Computed values

* ordered Al0.5Ga0.5Te, lead replacing gallium (Pb_{Ga}) in a sheet, Pb doping level: 20%: PBEsol+D3(BJ) total spin magnetic moment of the cell 0.999 μ_B, maximum spin magnetic moment on a single atom 0.201 μ_B
* ordered Sn0.5Ge0.5O2 (space group I41/a, no. 88), (001) face, film thickness 8.0 Å: HSE06@PBE electron affinity (EA) 6.2 eV
* ordered Nb0.25Ta0.75O2 (space group P4/mmm, no. 123): DFT-r2SCAN (remark: doubtful) D(E) averaged from about 0.4 eV below to about 0.4 eV above EF 0.828 states/eV per atom
* potassium gold chloride (KAuCl4) (space group I4/mcm, no. 140), (100) face, film thickness 7.1 Å: PET-OMAD-S+D3(BJ) (machine-learned potential) specific surface energy 0.2 J/m²
* ordered Hf0.5Ti0.5Ge (space group Amm2, no. 38): AM05 D(E) averaged from about 0.2 eV below to about 0.2 eV above EF 0.442 states/eV per atom, Fermi-surface average of vF 4.136 10⁵ m/s
* Mo (space group Im-3m): SCAN mean atomic volume 16 Å3/atom [experimental value: volume = 15.58 Å³/atom (diffraction)]
* baddeleyite (ZrO2), (010) face, film thickness 10.5 Å: DFT-r2SCAN valence band maximum below the vacuum level 3.8 eV
* Ta3V intermetallic (space group P2/m, no. 10), neutral tantalum monovacancy (v_{Ta}) (14-fold site), -0.8% biaxial strain in the (001) plane (cubic {211}), 32-atom supercell, Ta-rich conditions: r²SCAN+SOC (remark: doubtful: it includes the strain energy of another functional's geometry) E_form 2.4 eV